Calculated properties

In experiments on NaBiO3 (R-3), the volume is 14.31 Å³/atom (diffraction). We ran r2SCAN+rVV10 on ilmenite sodium metabismuthate (R-3) and found that its mean atomic volume is 14.1 Å³ per atom. As measured, BaMn2P2 (I4/mmm) has a volume of 21.29 Å³/atom (diffraction). We ran r2SCAN, at 300 K with vibrations on BaMn2P2 (I4/mmm) and found that its mean atomic volume is 21.6 Å³ per atom. In the lab, SeCl4 (C2/c) shows a volume of 27.18 Å³/atom (diffraction). We ran DFT (PBE) on β-selenium(IV) chloride (remark: it relaxed far from the starting structure) and found that its mean atomic volume is 36.1 Å³ per atom. Experiment gives EuSe (Fm-3m) a volume of 29.66 Å³/atom (diffraction). We ran DFT-LDA on rock-salt europium monoselenide and found that its mean atomic volume is 25.6 Å³ per atom.